[HISS] MnFe3PtNi3 (space group Imm2), (010) surface, 9.0 Å film: calculated E_gap = 0.0 eV
[HSE06+D3] PdPt₃S₈ (space group #166): calculated E_gap = 1.1 eV
[HSEsol] Al₃In₂P₅(11-20) slab (space group #160), 4.0 Å film: calculated E_gap = 2.8 eV
[HSE06 hybrid DFT] PtTe₄Y₅ (space group #139): calculated E_gap = 0.0 eV
[HSE06 hybrid DFT] MoWIn2O8 (space group P-1): calculated E_gap = 1.0 eV
[HSE06 hybrid DFT] RbGeF2Cl (space group P21/m), (010) surface, 12.0 Å film: calculated E_gap = 4.7 eV
[r2SCAN meta-GGA] AgRh₂Si(110) slab (space group #123), 4.0 Å film: calculated E_gap = 0.0 eV
[HSE12s] scheelite lanthanum niobate(101) slab, 4.9 Å film: calculated E_gap = 6.0 eV; vs experiment: bulk LaNbO4 (monoclinic fergusonite, C2/c): band gap = 4.35 eV (powder, UV-vis diffuse reflectance)
[vdW-DF-cx] Mn2Co3PtNi2 (space group Cmmm): calculated E_gap = 0.0 eV
[HSE06 hybrid DFT] tungsten digermanide (space group #139): calculated E_gap = 0.0 eV
[HSE06 hybrid DFT] MnNi₃(100) slab (space group #139), 8.8 Å film: calculated E_gap = 0.0 eV; vs experiment: bulk MnNi3 (ordered fcc, Pm-3m): band gap = 0 eV (metallic, no gap)
[r2SCAN meta-GGA] CaFeCoC2 (space group I-4m2), (100) surface, 5.1 Å film: calculated E_gap = 0.0 eV
[HSE06 hybrid DFT] AlS₂Sn(11-20) slab (space group #166), 8.6 Å film: calculated E_gap = 0.0 eV
[DFT-LDA] Co₅Mn (space group #38) (remark: doubtful): calculated E_gap = 0.0 eV
[HSEsol] In4GaAsSb4 (space group R3m), (11-20) surface, 6.7 Å film: calculated E_gap = 0.7 eV
[HSE12s] Nb10Ge7 (space group P-31m), (11-20) surface, 7.8 Å film: calculated E_gap = 0.0 eV